First-principles data

crystal; symmetry; system; method; remark; result; experiment
Sc₂SbTe; P4/mmm; -; DFT-PBEsol; -; "elastic constant C13 18.79 GPa; elastic constant C33 181.3 GPa; elastic constant C44 24.89 GPa; Drude plasma energy (mean over directions) 4.168 eV; Drude plasma energy (in the basal plane) 4.147 eV; Drude plasma energy (along c) 4.212 eV"; -
GaAl₃PAs₃; Pmm2; -; DFT-HSE06; -; volume 22 Å³ per atom; -
Ti₂Ru₃P₂; R3m; -; r2SCAN+SOC; -; hole mass (harmonic mean over directions) 0.334 m_e; -
Ta₃As; Pm3̄n; -; DFT-PBEsol; doubtful; lowest optical phonon at the zone centre (negative if imaginary) 92.91 cm⁻¹; -
ordered SiTe₀.₅S₁.₅; Cm; -; HSE06+D3; -; volume 30 Å³ per atom; -
In₂CF₂; P3̄m1; -; DFT-PBEsol; without LO-TO splitting; highest zone-center phonon frequency 453 cm⁻¹; -
ZrPt; Pmma; -; DFT-r2SCAN; without LO-TO splitting; highest zone-center phonon frequency 195 cm⁻¹; -
CaY2AlO; P4/mmm; -; HSE12s; -; "elastic constant C33 137.0 GPa; elastic constant C44 62.79 GPa; Poisson's ratio (Hill average) 0.203; longitudinal speed of sound in a polycrystal 6.179 km/s; transverse speed of sound in a polycrystal 3.770 km/s; elastic Debye temperature 447.8 K"; -
Sn₃C₅; P4̄3m; -; PET-OMAD-S (machine-learned potential); -; "transverse speed of sound in a polycrystal 3.936 km/s; elastic Debye temperature 556.8 K"; -
RbRhSe₂; R3m; -; DFT-HSE06; -; calculated smallest direct gap 2.018 eV; -
AgLi₄NBr₂; R3̄m; -; DFT (LDA); -; hole mass (harmonic mean over directions) 0.742 m_e; -
MgPb₂Zn₂S₅; R3m; -; PET-OMat-S (machine-learned potential); -; lowest optical phonon at the zone centre (negative if imaginary) -32.06 cm⁻¹; -
Sr₂Au₂SSeF₂; P4mm; -; DFT-r2SCAN; -; lowest optical phonon at the zone centre (negative if imaginary) -104.1 cm⁻¹; -
GaAl₄BAs₆; Cm; -; DFT-r2SCAN; -; volume 21 Å³ per atom; -
TiN; P-6m2; -; DFT-r2SCAN; -; "density of states within about 0.2 eV of the Fermi level 0.440 states/eV per atom; mean Fermi velocity 2.944 10⁵ m/s; spin polarisation near the Fermi level 39.51 %; largest spin moment on one atom 0.531 μB"; -
ZnTlAlSeS₂Te; P1; -; DFT-PBEsol; -; bulk modulus 38 GPa; -
cubic perovskite KTaO₃; -; +1.2% axial strain in the [001] direction; GW (G0W0 from PBE); -; calculated smallest direct gap 4.075 eV; unstrained KTaO3 (Pm-3m): smallest direct gap 4.35 eV (single crystal, spectroscopic ellipsometry)
LaCuAl₃; I4mm; -; optB88-vdW; -; volume 20 Å³ per atom; -
K4InI3Br2; C2/m; -; DFT-PBEsol; -; calculated smallest direct gap 2.579 eV; -
MnZnS2; P-4m2; -; DFT-r2SCAN; -; mean electron effective mass 0.28 electron masses; -
Li₂LuYSe₄; P2/m; cell parameters taken from Li₂LaYSe₄; DFT-HSE06; -; calculated band gap 2.6 eV; -
In₂Al₂N₃P; Pmm2; -; DFT-r2SCAN; -; formation energy -0.5 eV per atom; -
C40 TaGe₂; -; -; HSEsol; -; density of states within about 0.2 eV of the Fermi level 0.306 states/eV per atom; -
Ba2N; P4/nmm; -; DFT (LDA); -; calculated band gap 0.0 eV; Ba2N (R-3m): band gap 0 eV (metallic, no gap)